First-principles data

| compound | symmetry | case | experiment | theory | remark | result |
|---|---|---|---|---|---|---|
| TiTaCAl | R3m | - | - | RPBE | - | density of states within about 0.2 eV of the Fermi level 0.329 states/eV per atom; mean Fermi velocity 3.628 10⁵ m/s |
| ordered W0.5Mo0.5 | Pmm2 | +1.2% uniaxial strain along [010] | - | GGA-PBEsol | - | density of states within about 0.2 eV of the Fermi level 0.542 states/eV per atom; uniaxial stress, positive in tension 4.010 GPa |
| FeCo | Cmmm | - | FeCo (Pm-3m): ordered moment 2.9 μB (for Fe, ordered alloy, neutron diffraction and magnetometer) | GGA-PBEsol | - | density of states within about 0.2 eV of the Fermi level 0.907 states/eV per atom; spin polarisation near the Fermi level -64.21 %; largest spin moment on one atom 2.520 μB; energy relative to the I41/amd structure -53.17 meV/atom |
| Zn5Pt3 | Pmm2 | +0.75% biaxial strain in the (001) plane | - | GGA-PBE | - | density of states within about 0.2 eV of the Fermi level 0.335 states/eV per atom; energy relative to the unstrained cell 0.911 meV/atom; mean in-plane stress, positive in tension 1.513 GPa |
| ordered Ta0.5Nb0.5As0.5P0.5 | Imm2 | -1.2% biaxial strain in the (010) plane | - | GGA-PBEsol | - | density of states within about 0.2 eV of the Fermi level 0.145 states/eV per atom; energy relative to the unstrained cell 4.323 meV/atom; mean in-plane stress, positive in tension -3.492 GPa |
| NiTaSi | F-43m | on the lattice of VNiSi | - | r²SCAN | - | density of states within about 0.2 eV of the Fermi level 0.620 states/eV per atom; mean Fermi velocity 4.394 10⁵ m/s; largest spin moment on one atom 0.000 μB |
| diamond cubic Sn | - | - | C11 69 GPa (gray tin, 300 K), C12 29.3 GPa (inelastic neutron scattering), C44 36.2 GPa (semiconducting form); Sn (I41/amd): Young's modulus 54.3 GPa (polycrystal, 291 K, cast, static or longitudinal vibrations); Sn (β, I41/amd): shear modulus 18.4 GPa (293 K) | r²SCAN | - | density of states within about 0.2 eV of the Fermi level 0.029 states/eV per atom; shear modulus (Hill average) 25.31 GPa; Young's modulus (Hill average) 63.58 GPa; elastic constant C11 67.40 GPa; elastic constant C12 31.53 GPa; elastic constant C44 31.88 GPa |
| NbZr2N3 | P-3m1 | - | - | GGA-PBE | - | density of states within about 0.2 eV of the Fermi level 0.370 states/eV per atom |
| AgInSe2 | I4/mcm | - | - | PW91 | doubtful | density of states within about 0.2 eV of the Fermi level 0.030 states/eV per atom |
| ordered SrPd2AsSb0.5P0.5 | P4mm | +2.4% biaxial strain in the (100) plane | - | rSCAN | - | density of states within about 0.2 eV of the Fermi level 0.427 states/eV per atom |
| PdTiSi2 | P4/mmm | on the lattice of TiNiSi2 | - | r²SCAN | - | density of states within about 0.2 eV of the Fermi level 0.441 states/eV per atom; mean Fermi velocity 4.618 10⁵ m/s |
| SnTiMoTe6 | Cm | -0.5% biaxial strain in the (001) plane | - | rev-vdW-DF2 | - | density of states within about 0.2 eV of the Fermi level 0.508 states/eV per atom; energy relative to the unstrained cell 0.459 meV/atom; mean in-plane stress, positive in tension -0.482 GPa |
| Fe2Ba2OS2F2 | I4/mmm | -1.2% uniaxial strain along [001] | - | GGA-PBEsol | doubtful: the average over energy may be far from the value at the Fermi level itself, and can even change the other way | density of states within about 0.2 eV of the Fermi level 0.451 states/eV per atom; spin polarisation near the Fermi level -41.25 % |
| Ga8ScBa | C2/m | - | - | optB88-vdW | doubtful | density of states within about 0.2 eV of the Fermi level 0.396 states/eV per atom |
| HfZrSe2Te2 | P-3m1 | - | - | r²SCAN+D3(BJ) | - | density of states within about 0.2 eV of the Fermi level 0.210 states/eV per atom |
| InBTeF4 | F-43m | - | - | r²SCAN | - | density of states within about 0.2 eV of the Fermi level 0.063 states/eV per atom |
| PbZnSTe | P4/mmm | at 0.5 GPa | - | optB88-vdW | - | density of states within about 0.2 eV of the Fermi level 0.366 states/eV per atom; mean Fermi velocity 5.242 10⁵ m/s |
| PbGe3 | P3m1 | - | - | LDA | - | density of states within about 0.2 eV of the Fermi level 0.105 states/eV per atom; shear modulus (Hill average) 34.13 GPa; Young's modulus (Hill average) 85.38 GPa; elastic constant C11 105.2 GPa; elastic constant C12 35.83 GPa; elastic constant C13 27.99 GPa |
| WTaCSi | R3m | - | - | GGA-PBE | - | density of states within about 0.2 eV of the Fermi level 0.726 states/eV per atom; mean Fermi velocity 4.157 10⁵ m/s |
| Ir2PtNiSi4 | Amm2 | -2.4% biaxial strain in the (010) plane | - | GGA-PBEsol | - | density of states within about 0.2 eV of the Fermi level 0.388 states/eV per atom; energy relative to the unstrained cell 11.81 meV/atom; mean in-plane stress, positive in tension -3.734 GPa |
| Ta2Zr | I4/mmm | +3% uniaxial strain along [001] | - | rSCAN | - | density of states within about 0.2 eV of the Fermi level 1.216 states/eV per atom |
| ordered NiGe0.25Si0.75 | R3 | -0.5% biaxial strain in the (11-20) plane | - | r²SCAN | - | density of states within about 0.2 eV of the Fermi level 0.311 states/eV per atom; energy relative to the unstrained cell 0.487 meV/atom; mean in-plane stress, positive in tension -1.343 GPa |
| B2 RuTi | - | - | - | GGA-PBE | - | density of states within about 0.2 eV of the Fermi level 0.265 states/eV per atom; mean Fermi velocity 6.880 10⁵ m/s; Drude plasma energy (mean over directions) 4.988 eV; resistivity times mean free path, ρλ (mean over directions) 14.39 10⁻¹⁶ Ω m² |
| RuNb3CN2 | I4mm | at 2 GPa | - | PW91 | - | density of states within about 0.2 eV of the Fermi level 0.570 states/eV per atom |